Calculated properties

MACE-MPA-0 (machine-learned potential) gives the potassium lithium cadmium oxide KLiCdO2 (space group P3m1, trigonal) a volume of 15.2 Å³/atom. PBEsol+DMFT gives rhombohedral LaFeO3 (space group R-3c) (-3% uniaxial strain along [0001], other dimensions held) a largest lasting moment of a d shell in the paramagnet of 4.613 μB and a largest instantaneous moment of a d shell of 4.648 μB. PET-OMat-S (machine-learned potential) predicts that intermetallic SrCoAl6 (space group P4/mmm, tetragonal) has a bulk modulus of 67 GPa. MACE-MPA-0 (machine-learned potential) predicts that Sn3Ge8Pb (space group P3m1, trigonal) (remark: without LO-TO splitting) has a highest zone-center phonon frequency of 230 cm-1. LAK predicts that Ti6CO2 (space group P-31m, trigonal) has a computed band gap of 0.00 eV. optB88-vdW predicts that intermetallic HfNbRuZn (space group I4/mmm, tetragonal) has a density of states within about 0.2 eV of the Fermi level of 0.784 states/eV per atom. DFT-PBEsol gives Pb2HgZn3O6 (space group P3m1) a formation energy of -0.97 eV/atom. Experiment gives Sc2GeO5 (C2/c) a volume of 12.69 Å³/atom (diffraction). MACE-MPA-0 (machine-learned potential) predicts that Sc2GeO5 (space group Cmc2_1, orthorhombic) has a volume of 12.4 Å³/atom. DFT-PBEsol predicts that intermetallic InAl3 (space group Cmmm, orthorhombic) has a phonon-limited resistivity at 300 K of 5.6 μΩ cm. MACE-MPA-0 (machine-learned potential) gives the hafnium cobalt zinc germanide Hf2CoZnGe2 (space group P3m1, trigonal) a shear modulus (Hill average) of 71.07 GPa, a Young's modulus (Hill average) of 182.4 GPa, an elastic constant C11 of 240.2 GPa, an elastic constant C12 of 117.4 GPa, an elastic constant C13 of 89.01 GPa and an elastic constant C33 of 202.8 GPa. DFT-PBEsol predicts that the cobalt nitride Co6N (space group P-31m, trigonal) has a density of states within about 0.2 eV of the Fermi level of 1.189 states/eV per atom, a spin polarisation near the Fermi level of -48.91 %, a shear modulus (Hill average) of 99.19 GPa, a Young's modulus (Hill average) of 261.1 GPa, an elastic constant C11 of 379.9 GPa and an elastic constant C12 of 154.1 GPa. DFT-PBEsol predicts that intermetallic ScAgCuIn (space group F-43m, cubic) has a lowest optical phonon at the zone centre (negative if imaginary) of 105.0 cm⁻¹, an electron-phonon coupling constant λ of 0.329 and an electrons' mean free path at 300 K of 8.329 nm. MACE-MPA-0+D3(BJ) (machine-learned potential) predicts that In2ZnGeO6 (space group P-3m1, trigonal) (remark: without LO-TO splitting) has a highest zone-center phonon frequency of 593 cm-1. PET-OMat-S (machine-learned potential) gives Al6GaP4As3 (space group R3m, rhombohedral) (+1% isotropic strain within the (11-20) plane) an energy relative to the unstrained cell of 2.041 meV/atom and a mean in-plane stress, positive in tension of 1.517 GPa. DFT-PBEsol gives Ru2SiP (space group P4/mmm, tetragonal) a bulk modulus of 271 GPa. Experimentally, unstrained ZnTiO3 (R-3) has a band gap of 3.06 eV. M11 predicts that ZnTiO3 (zinc metatitanate) (space group Pnma, orthorhombic) (in the unit cell of ZnZrO3) (remark: doubtful: a control may not isolate what it is meant to, or may not be quite as described) has a computed smallest direct gap of 9.113 eV. HISS gives InGaAl2O6 (space group R-3) (-1% uniaxial strain along [0001]) a computed band gap of 6.18 eV. r2SCAN+SOC gives the silver bismuth fluoride AgBiF4 (space group I4_1/amd, tetragonal) a formation energy of -2.02 eV/atom. HSE12s predicts that intermetallic Zr2CuAl (space group I4/mmm, tetragonal) has a density of states within about 0.2 eV of the Fermi level of 0.484 states/eV per atom and a mean Fermi velocity of 3.906 10⁵ m/s. DFT (LDA) gives Ba2HfPtO6 (space group Fm-3m) a computed band gap of 1.62 eV. PET-OMat-S (machine-learned potential) gives Zn2NiCoZr2Sc2 (space group I4mm, tetragonal) a bulk modulus of 97 GPa. When unstrained Al4GeO8 (phase not stated) is measured, the density is 3.63 g/cm³. DFT (r2SCAN) gives Al4GeO8 (space group C2/m, monoclinic) (ε_[100] = +1%, uniaxial) a lattice constant a of 11.85 Å, a lattice constant b of 2.904 Å, a lattice constant c of 9.150 Å, a density of 3.968 g/cm³, a mean distance to the nearest neighbour of 1.794 Å and a shortest distance from Al to its first shell of neighbours of 1.745 Å. DFT-PBEsol gives GaAs (gallium(III) arsenide) (space group P4_2/mnm, tetragonal) (+2.4% isotropic strain within the (001) plane) a lowest optical phonon at the zone centre (negative if imaginary) of 31.32 cm⁻¹. DFT (r2SCAN) gives intermetallic MgHf4Zn (space group P4/mmm, tetragonal) a density of states within about 0.4 eV of the Fermi level of 0.641 states/eV per atom and a highest zone-centre vibration of the computed cell of 246.2 cm⁻¹. PET-OMat-S (machine-learned potential) predicts that intermetallic SrAu2ZnGa (space group I-4m2, tetragonal) has a volume of 22.3 Å³/atom. rVV10 gives Cu2N2C2SO (space group Pm, monoclinic) a bulk modulus of 16 GPa. hybrid DFT (HSE06) predicts that Al3InP2Sb2 (space group R3m, rhombohedral) has a computed band gap of 1.17 eV. DFT-PBEsol predicts that the niobium gallium fluoride NbGaF6 (space group P312, trigonal) (remark: doubtful) has a mean electron effective mass of 4.93 m_e. PBEsol+D3(BJ) gives NaLi3O2 (space group Pn-3m) a volume of 9.6 Å³/atom. SOGGA predicts that Ir7Sn (space group Fm-3m) has a volume of 14.5 Å³/atom. DFT-PBEsol gives L12 Pd3Ti (space group Pm-3m, cubic) ((111) biaxial strain, ε∥ = +1.5%, ε⊥ = 0) a lowest optical phonon at the zone centre (negative if imaginary) of 129.2 cm⁻¹. DFT-PBEsol gives AuZrPO5 (space group C2/c) a mean electron effective mass of 0.76 m_e.